First-principles data

At the r²SCAN+D3(BJ) level, C₃I₃N₃ (space group #167) (at 1.5 gigapascals) shows a V/N of 20.1 Å3/atom.
According to SevenNet-l3i5 (machine-learned potential), PbGe₂F₆ (space group #12) (remark: doubtful: it relaxed to a cell whose proportions differ from the given one's by over 8%) has a V/N of 18.2 Å3/atom.
At the MACE-MPA-0 (machine-learned potential) level, Ta₂Cd₂O₇ (space group #12) shows a V/N of 16.3 Å3/atom. Measurements on Ta2Cd2O7 (Fd-3m) find a volume of 12.71 Å³/atom (diffraction).
According to r2SCAN, CsLiIn4Bi2 (space group P3m1) has a V/N of 34.1 Å3/atom.
According to PBEsol, Si3Mo2C2N3 (space group R3m) (at 16 GPa) has a V/N of 8.3 Å3/atom.
At the r2SCAN level, AgPd₂RhMg₄ (space group #166) shows a V/N of 15.9 Å3/atom.
According to HSE06+D3, C₃H₁₂BN (space group #160) (at 3 gigapascals) has a V/N of 6.5 Å3/atom.
According to SevenNet-0 (machine-learned potential), Hf₄C₂AsSe (space group #187) (-2.25% isotropic strain within the (0001) plane) has a V/N of 15.5 Å3/atom.
At the r2SCAN level, Cd3HgSe4 (space group Pmm2) shows a V/N of 29.1 Å3/atom.
According to r2SCAN, Cd₃Hg₂Se₄Te (space group #44) (+2% isotropic strain within the (100) plane) has a V/N of 31.0 Å3/atom.
At the HISS level, Co₆USc₃Ge₂ (space group #156) (+2% isotropic strain within the (0001) plane) shows a V/N of 14.1 Å3/atom.
At the r2SCAN level, Rb₂Si₃Te₅ (space group #12) shows a V/N of 35.2 Å3/atom.
At the PBEsol level, CoTa (space group #71) shows a V/N of 14.0 Å3/atom.
According to SCAN, TlRb₂PO₄ (space group #44) has a V/N of 18.6 Å3/atom.
According to PBEsol, Na2CO3 (space group P63/mmc) (-1.5% biaxial strain in the (0001) plane) has a V/N of 12.1 Å3/atom. Measurements on unstrained Na2CO3 (C2/m) find a volume of 11.56 Å³/atom (295 K, diffraction).
At the vdW-DF-cx level, K₄OBr₂ (space group #139) (+2% [110] uniaxial strain) shows a V/N of 31.7 Å3/atom. As measured, unstrained K4OBr2 (I4/mmm) has a volume of 31.25 Å³/atom (diffraction).